Computed values

HISS predicts that Ba substituting for Sr in cubic SrTiO3 [Pm-3m] (1 in 8) has a calculated largest energy gap near the Fermi level of 4.092 eV and a calculated HOMO-LUMO gap of 4.092 eV. Experiment gives undoped SrTiO3 (cubic perovskite, Pm-3m) a band gap of 3.2 eV.
PBEsol predicts that Ba substituting for Sr in SrNbNO2 [P4mm] (1 in 8) has a calculated largest energy gap near the Fermi level of 1.111 eV and a calculated HOMO-LUMO gap of 1.111 eV. Experimentally, undoped SrNbNO2 (alloy, I4/mcm) has a band gap of 1.9 eV (optical absorption edge).
r2SCAN+rVV10 predicts that a neutral O vacancy (site 2 of 4) in FeAsO4 [P-1] (36-atom cell) has a calculated largest energy gap near the Fermi level of 1.440 eV and a calculated HOMO-LUMO gap of 1.440 eV.
SCAN+rVV10 gives the point defect V_{Ba}^× in Ba2SrIn2As4 [P-1] (periodic cell with 36 atoms) a calculated largest energy gap near the Fermi level of 0.403 eV and a calculated HOMO-LUMO gap of 0.000 eV.
HSE06 gives the point defect V_{Sn}^× in SnGe2STe2 [P3m1] (periodic cell with 24 atoms) a calculated largest energy gap near the Fermi level of 0.996 eV and a calculated HOMO-LUMO gap of 0.000 eV.
PBEsol gives the point defect Fe_{Rh} (site 2 of 2) in RhSi3As2 [P1] (substituted fraction x = 1/6) (remark: doubtful) a calculated largest energy gap near the Fermi level of 0.376 eV.
r2SCAN+rVV10 gives Sn substituting for Al (site 2 of 2) in Ga4Al3As7 [P1] (1 in 6) a calculated largest energy gap near the Fermi level of 1.164 eV and a calculated HOMO-LUMO gap of 0.000 eV.
HSE06 gives Gd substituting for Y (site 2 of 2) in cubic Y2O3 [Ia-3] (1 in 16) a calculated largest energy gap near the Fermi level of 5.615 eV, a calculated HOMO-LUMO gap of 5.615 eV, a total spin magnetic moment of the cell of 7 Bohr magnetons and a maximum site-projected spin moment of 6.927 Bohr magnetons. Experimentally, undoped Y2O3 (Ia-3) has a band gap of 5.8 eV.